Computed values

DFT (r2SCAN) gives rhombohedral Hf₃N₈Y₅ [R3̄m] an atomic volume of 13.3 Å^3/atom.
r²SCAN+rVV10 predicts that MoSi2-type CuZr₂ has an atomic volume of 19.1 Å^3/atom. Measurements on it find a volume of 19.33 Å³/atom (diffraction).
DFT (r2SCAN) predicts that hexagonal GeSiZr₂ [P6̄m2] (spin polarization neglected) has an atomic volume of 21.9 Å^3/atom.
DFT (r2SCAN) predicts that tetragonal Ni₂Si₂U [I4/mmm] has an atomic volume of 14.9 Å^3/atom. In the lab, it shows a volume of 15.01 Å³/atom (diffraction).